DFT results

* Rb2Pt4SeS5 [Cm]: r²SCAN calculated band gap 1.33 eV
* Zn2SnGeN4 [Pmn21], +2.25% biaxial strain in the (010) plane: r²SCAN volume 12.7 Å³ per atom
* In3Al3As4Bi2 [Cm]: GGA-PBEsol energy of formation -0.12 eV per atom
* CuAl2PSe2 [I-4m2]: GGA-PBEsol bulk modulus 78 GPa
* scandium iron carbide (ScFeC2) [Amm2], ε_biax = +0.8% in the (001) plane: LDA orbital moment of the most magnetic element 0.021 μB, energy relative to the unstrained cell 1.160 meV/atom, mean in-plane stress, positive in tension 2.425 GPa
* GeSiC [I-4m2]: GGA-PBEsol density of states within about 0.2 eV of the Fermi level 0.218 states/eV per atom
* phenacite-type trigermanium tetranitride, biaxially strained by +3% in the (11-20) plane, cell otherwise fixed: r²SCAN mean electron mass 0.22 electron masses
* Ta-Cd compound Ta8Cd [I4/mmm]: PET-OMAD-S (machine-learned potential) elastic constant C44 67.23 GPa, Poisson's ratio (Hill average) 0.390, longitudinal speed of sound in a polycrystal 3.757 km/s, transverse speed of sound in a polycrystal 1.594 km/s, elastic Debye temperature 205.3 K
* caesium silver bismuth chloride double perovskite: GLLB-SC hole mass (harmonic mean over directions) 0.514 m_e
* SnSiP2 [I-42d]: r²SCAN volume 21.7 Å³ per atom
* WSi4C5 [P3m1]: GGA-PBEsol energy of formation -0.03 eV per atom
* PbO (plumbous oxide) [P6_3mc]: optB88-vdW volume 22.1 Å³ per atom [experiment: PbO (P4/nmm): volume 19.63 Å³/atom (78 K, diffraction)]